[GGA-PBEsol] hexagonal ordered Sr0.5Ca0.5Mg2(10-10) surface in P6_3mc, t_film = 16.5 Å: average distance from each atom to its closest neighbor = 3.267 Å, height difference between the highest and lowest nuclei in the film = 14.75 Å, separation of the closest pair of atoms = 3.089 Å
[GGA-PBEsol] NiH, film, in (001) orientation,, roughly 11 Å in thickness, outermost Ni sites occupied by Co: total magnetic moment per atom = 0.3 μ_B/atom
[r2SCAN+D3(BJ)] rhombohedral SnPbI6 in R3: mean atomic volume = 42 Å³/atom
[LDA] tetragonal TlCsClI(110) surface in P4mm, t_film = 3.5 Å: ionization potential = 5.1 eV
[GGA-PBE] orthorhombic BaPd2SbBi in Pmm2, neutral vacancy on the Bi sublattice (VBi) (4-fold site), 30-atom cell, μi = μi(pure element): formation enthalpy = 1.1 eV
[r2SCAN+D3(BJ)] tetragonal ordered In0.25Ga0.25Al0.5N(100) surface in I-4, t_film = 11.3 Å: ionization potential = 5.0 eV
[GGA-PBEsol] orthorhombic ordered Cs0.25K0.75AgO in Imm2: enthalpy of formation = -0.8 eV atom⁻¹
[LDA] orthorhombic BN in Fmm2: mean atomic volume = 9 Å³/atom [experiment: BN (F-43m): volume = 5.91 Å³/atom (diffraction)]